Calculated properties

According to WC, PbCdSSe in Pmm2 has a V/N of 26 Å³ per atom.
According to DFT (PBE), ZnGeN2 in P3m1, no. 156 has a V/N of 12 Å³ per atom. In experiments on ZnGeN2 (Pna21), the volume is 11.40 Å³/atom (diffraction).
According to DFT (PBE), 10H-SiC in P3m1, no. 156 (+3.6% [1-100] uniaxial strain) has a V/N of 11 Å³ per atom. As measured, unstrained SiC (P3m1) has a volume of 10.34 Å³/atom (diffraction).
According to PET-MAD-S 1.6 (machine-learned potential), ordered Ta0.2Nb0.8N in Amm2, no. 38 (+1.6% isotropic strain within the (001) plane) has a V/N of 11 Å³ per atom.
According to SevenNet-0 (machine-learned potential), RbLuPI in R3m, no. 160 (at 4 GPa) has a V/N of 30 Å³ per atom.
At the DFT-LDA level, ordered Ge0.5Si0.5 in Fm-3m, no. 225 shows a V/N of 17 Å³ per atom.
According to SevenNet-l3i5 (machine-learned potential), Ta2WCN2 in P3m1, no. 156 has a V/N of 11 Å³ per atom.
At the GFN1-xTB (tight binding) level, SnGeSi in Pmm2, no. 25 (-1.5% [001] uniaxial strain) shows a V/N of 26 Å³ per atom.
According to AM05, orthorhombic perovskite BaTiO3 (+3% [010] uniaxial strain) has a V/N of 13 Å³ per atom. Experiment gives unstrained BaTiO3 (Amm2) a volume of 12.85 Å³/atom (diffraction).
At the MACE-MPA-0 (machine-learned potential) level, cubic BaSnO3 shows a V/N of 15 Å³ per atom. In experiments on it, the volume is 13.87 Å³/atom (diffraction).
At the PET-OMat-S (machine-learned potential) level, WNi in P4/mmm, no. 123 shows a V/N of 13 Å³ per atom.
According to rigid-ion Morse (force field), ordered Mg0.75Zn0.25O in Cmmm, no. 65 has a V/N of 9 Å³ per atom.
According to DFT (PBE), Sb3S4 in P63/m, no. 176 has a V/N of 26 Å³ per atom.
According to PET-MAD-S 1.6 (machine-learned potential), Nb3ZrN4 in C2/m, no. 12 has a V/N of 11 Å³ per atom.
According to MACE-MPA-0+D3(BJ) (machine-learned potential), GaAlN2 in Cm (+0.5% uniaxial strain along [010]) has a V/N of 11 Å³ per atom.
According to DFT (PBE), BaSrAl7Ge in P4mm, no. 99 (+3% isotropic strain within the (001) plane) has a V/N of 24 Å³ per atom.